tetragonal Fr2AuCl5 in #123 was studied in GGA-PBEsol, where its volume equals 34 Å3/atom. Within WC, triclinic MgZnGeSe3S in #1 is found to have a volume of 23 Å3/atom. tetragonal LuOs2Al2B in #123 was studied in TM, where its volume equals 15 Å3/atom. Within r²SCAN, monoclinic Gd3Na2InS6 in #12 is found to have a volume of 25 Å3/atom. rhombohedral La2CoNiO6 in #148 was studied in r²SCAN+rVV10, where its volume equals 11 Å3/atom. orthorhombic In2AlAs3 in #36 was studied in PET-OMAD-S (machine-learned potential), where its volume equals 26 Å3/atom. Ga2Al2N3P in Cm was studied in LDA, where its volume equals 13 Å3/atom. Within r²SCAN, rhombohedral Ca2Ni3Au in #166 is found to have a volume of 16 Å3/atom. Within r²SCAN, tetragonal In2SnS in #122 (+1.5% biaxial strain parallel to (001)) is found to have a volume of 31 Å3/atom. Within r²SCAN+D3(BJ), In4Se3S in R3m is found to have a volume of 29 Å3/atom. monoclinic Rb2KNaPt2C4 in #8 was studied in AM05, where its volume equals 24 Å3/atom. Within LDA, CdZn2Se3 in Imm2 (at 1 GPa) is found to have a volume of 23 Å3/atom. orthorhombic Ta3B4 in #71 was studied in HSE03, where its volume equals 10 Å3/atom. In the lab, it shows a volume of 10.30 Å³/atom (diffraction). Within optB86b-vdW, tetragonal NbVIr2 in #123 is found to have a volume of 15 Å3/atom. Mg3Zn3SnO8 in C2/m was studied in GGA-PBEsol, where its volume equals 11 Å3/atom. alpha-quartz SiO2 was studied in GGA-PBEsol, where its volume equals 13 Å3/atom. As measured, it has a volume of 12.57 Å³/atom (diffraction).